Calculated properties

At the vdW-DF3-opt1 level, SrCa2SSe2 (space group Immm, #71) shows a transverse elastic wave velocity in the polycrystal of 3.032 km/s and a Debye temperature from elastic constants of 338.5 K.

According to DFT (r2SCAN), WNi3 (space group P63/mmc) has an atomic volume of 11.6 A^3/atom.

According to r²SCAN+SOC, Hf3TaBi2P2 (space group P3m1, #156) has an atomic volume of 20.7 A^3/atom.

According to DFT (r2SCAN), BaSrCuAs2 (space group Cmc21) (+4.5% shear strain between [001] and [010]) (remark: doubtful: it relaxed to a cell whose proportions differ from the given one's by over 8%; without LO-TO splitting) has a top zone-centre optical mode of 228 cm^-1.

At the PET-OMat-S (machine-learned potential) level, Pb2CdSnTe4 (space group R-3m, #166) shows an elastic constant C44 of 15.54 GPa, a ν (Hill average) of 0.354, a polycrystalline longitudinal elastic wave velocity vl of 2.763 km/s, a transverse elastic wave velocity in the polycrystal of 1.315 km/s and a Debye temperature from elastic constants of 137.2 K.

At the hybrid DFT (HSE06) level, HfNb2Mo3 (space group Amm2, #38) shows an E_f of 0.02 eV atom⁻¹.

At the DFT (r2SCAN) level, GeSeH2 (space group Cm) shows a calculated bandgap energy of 2.35 eV.

According to rSCAN, RhCo7 (space group Fm-3m, #225) (remark: doubtful: it includes the strain energy of another functional's geometry) has an E_f of 0.00 eV atom⁻¹.

At the DFT (r2SCAN) level, CaPtGe (space group Imm2, #44) (at 3 GPa) shows a lowest Γ-point phonon frequency excluding acoustic modes (imaginary reported as negative) of 79.91 cm^-1.

According to HISS, Ni2TaAl3 (space group Cmmm, #65) has a calculated bandgap energy of 0.00 eV.

According to GFN1-xTB (tight binding), PtS (space group P42/m) (+0.75% biaxial strain in the (001) plane) has an atomic volume of 17.9 A^3/atom. In the lab, unstrained PtS (P42/mmc) shows a volume of 18.36 Å³/atom (diffraction).

According to DFT (PBEsol), Ba3As2P4N8O6 (space group P-1, #2) has an electron effective mass m* of 0.70 m0.

At the GAM level, InGa3AlSb5 (space group R3m, #160) (-2% biaxial strain in the (0001) plane) shows an E(ε) − E(0) of 8.086 meV/atom and an avg. in-plane stress (+ = tension) of -1.937 GPa.

At the MACE-MPA-0 (machine-learned potential) level, BaPtTlSn2 (space group Imm2) shows a Voigt–Reuss–Hill shear modulus of 17.62 GPa, an E_VRH of 46.98 GPa, a ν (Hill average) of 0.333, a polycrystalline longitudinal elastic wave velocity vl of 2.798 km/s, a transverse elastic wave velocity in the polycrystal of 1.399 km/s and a Debye temperature from elastic constants of 152.8 K.

At the OFR2 level, NbIr7 (space group Fm-3m, #225) shows an atomic volume of 14.4 A^3/atom.

At the DFT (PBEsol) level, CaCdZnTe2Se (space group C2, #5) shows an electron effective mass m* of 0.14 m0.

At the DFT (r2SCAN) level, ScNi2Si2 (space group I4/mmm, #139) shows a lowest Γ-point phonon frequency excluding acoustic modes (imaginary reported as negative) of 174.9 cm^-1.

According to SCAN0, Pb2ClF5 (space group I4mm, #107) has a calculated bandgap energy of 4.28 eV.

According to LAK, CaBr2 (space group Fm-3m) has an E_f of -2.37 eV atom⁻¹. When CaBr2 (Pnnm) is measured, the formation enthalpy is -682.8 kJ/mol.

According to rVV10, orthorhombic SiS2 (space group Ibam) (+1.5% uniaxial strain along [100]) (remark: doubtful: it relaxed to a cell whose proportions differ from the given one's by over 8%; without LO-TO splitting) has a top zone-centre optical mode of 589 cm^-1. Measurements on unstrained SiS2 (bulk chain structure of edge-sharing tetrahedra, Ibam) find a highest zone-centre phonon of 630 cm⁻¹ (Raman).

At the DFT (PBEsol) level, Ca2Mg3Au (space group R-3m, #166) (remark: without LO-TO splitting) shows a top zone-centre optical mode of 317 cm^-1.

At the TASK level, ordered InP0.8As0.2 (space group R3m, #160) shows an electron effective mass m* of 0.09 m0.

According to MVS, CdNb2O6 (space group C2/m, #12) has an electron effective mass m* of 1.47 m0.

At the DD-r²SCANH level, GaAl2BP4 (space group Pm) shows a calculated direct band gap of 1.851 eV.

At the DFT (PBEsol) level, AlB5P5As (space group Pm, #6) (+2% uniaxial strain along [010], other dimensions held) shows a calculated bandgap energy of 0.00 eV.

At the SevenNet-l3i5 (machine-learned potential) level, AuRhS2 (space group R-3m, #166) shows a lowest Γ-point phonon frequency excluding acoustic modes (imaginary reported as negative) of 66.15 cm^-1.

At the DFT (PBEsol) level, BeMg3Te4 (space group Cm, #8) (-1.5% uniaxial strain along [010], other dimensions held) shows a total (electronic + ionic) dielectric constant of 8.4.

At the optB88-vdW level, Al5N2P2As (space group R3m, #160) (-3% uniaxial strain along [1-100], other dimensions held) shows a density of states within about 0.2 eV of the Fermi energy of 0.054 states/eV per atom.

At the DFT (r2SCAN) level, MgCo5 (space group P-62m, #189) (on the lattice of MgRh5) shows a calculated bandgap energy of 0.00 eV.

At the DFT (PBEsol) level, WRhCu2 (space group P4/mmm, #123) shows an atomic volume of 13.1 A^3/atom.

At the AM05 level, rock-salt SnSe (space group Fm-3m, #225) shows an atomic volume of 27.2 A^3/atom. Experimentally, it has a volume of 27.27 Å³/atom (diffraction).

At the hybrid DFT (HSE06) level, LiScS2 (space group P-3m1) shows a calculated direct band gap of 3.476 eV.